Simulation summary

Compound	Symmetry	Theory	Atomic volume [A^3/atom]	experiment
monoclinic P2Se3	P2_1/c, monoclinic	HSE06+D3	26.7	-
K4LiAg3Ti2S8	P1	r2SCAN	24.8	-
LaPdGe2Si	I4mm	rev-vdW-DF2	20.2	-
Ir5ZnAl4	P4/mmm	PBEsol	13.3	-
Cu2In2Se3S	C2	r2SCAN+D3(BJ)	23.3	-
Mg3BeC2	Pn-3m	r2SCAN+D3(BJ)	11.6	-
monoclinic ZrMo2O8	C2/c, monoclinic	r2SCAN	13.1	volume 13.00 Å³/atom (diffraction)
monoclinic Sc5S2	C2/c, monoclinic	PBEsol	19.4	-
tetragonal Hf2Au3Cu	P4mm, tetragonal	PET-MAD-S 1.6 (machine-learned potential)	17.7	-
orthorhombic ZnP2	Pna2_1, orthorhombic	PBEsol	19.3	ZnP2 (P43212): volume 19.82 Å³/atom (diffraction)
orthorhombic MgScNi	Cmcm, orthorhombic	PBEsol	18.3	-
LaRh2SbAs	P4/nmm	PET-OMat-S (machine-learned potential)	20.5	-
trigonal Sc3Cu3SeS5	P31m, trigonal	r2SCAN	18.6	-
Ba2SeTe	Pmmn	SevenNet-l3i5+D3(BJ) (machine-learned potential)	39.0	-
monoclinic Ba4Ca4Zn3Cd	Cm, monoclinic	r2SCAN	40.1	-
rhombohedral Sc2InGaO6	R-3, rhombohedral	r2SCAN	12.1	-
HfTi3S2Se4Te2	Cm	r2SCAN+D3(BJ)	23.7	-
rhombohedral Cs2K2CdP2	R-3m, rhombohedral	SevenNet-0 (machine-learned potential)	42.5	-
Pt3Si	C2/m	r2SCAN	14.9	-
orthorhombic Co2ZnSi	Cmmm, orthorhombic	TM	10.8	-
hexagonal CdLaPd	P-62m, hexagonal	PBEsol	23.0	-
HfZrRe4	P63mc	PBEsol	17.0	-
monoclinic Ag2CdSnS3Se	Cm, monoclinic	HSE06	25.6	-
CsAlSe2	C2/c	HSE06	35.6	-
Zr2IrPtSi2	Pmn21	PBEsol	15.9	-
monoclinic Hg2MgBe2Se3Te2	Cm, monoclinic	r2SCAN	25.7	-
tetragonal HgMoNiIr	I4/mmm, tetragonal	SG4	14.9	-
hexagonal LiI	P6_3mc, hexagonal	PBEsol	31.8	LiI (Fm-3m): volume 27.00 Å³/atom (diffraction)
triclinic CoNiV4Se8	P-1, triclinic	r2SCAN	17.0	-
tetragonal Sc2Ni2In	P4/mbm, tetragonal	PET-MAD-S 1.6 (machine-learned potential)	16.9	-
Zn6SiGe2O12	P1	rigid-ion Morse (force field)	12.9	-
tetragonal W4Co8Ni3Pt	I4/mmm, tetragonal	MACE-MPA-0 (machine-learned potential)	12.1	-